Calculated properties

When the cadmium manganese tin oxide CdMnSn2O7 (space group Cmcm, No. 63) is calculated with r²SCAN, the max. atomic moment is 2.31 μ_B, the magnetization is 0.00 T and the FM stabilisation energy against the most favourable competing order is -16 meV per magnetic atom.

We ran HSE06 on copper(II) metavanadate (space group P-1, No. 2) (remark: the magnetic order is undecided) and found that its max. atomic moment is 0.76 μ_B and its magnetization is 0.10 T. In the lab, it shows an ordered moment of 0.7 μB (triclinic, for Cu, 0 K, powder neutron diffraction with NMR extrapolation).

We ran r²SCAN on the strontium cerium ruthenium oxide Sr2CeRuO6 (space group P2_1/c, No. 14) and found that its max. atomic moment is 1.16 μ_B, its magnetization is 0.00 T and its FM stabilisation energy against the most favourable competing order is -4 meV per magnetic atom.

When iron platinum (space group I4_1/amd, No. 141) is calculated with r²SCAN, the max. atomic moment is 3.29 μ_B, the magnetization is 1.51 T, the magnitude of the spin polarisation of the Fermi-level density of states is 63 % and the FM stabilisation energy against the most favourable competing order is 49 meV per magnetic atom. As measured, FePt (P4/mmm) has a saturation magnetisation of 1.43 T (298 K). As measured, FePt (chemically ordered) has an ordered moment of 2.8 μB (for Fe, neutron diffraction).